Computed values

C15 ZrCo2
functional: vdW-DF2
formation energy: -0.32 eV/atom
observed: formation enthalpy = -107 kJ/mol (298 K, direct synthesis calorimetry)

CuCd(SeO3)2 [P21/c]
functional: DFT (PBEsol)
formation energy: -0.88 eV/atom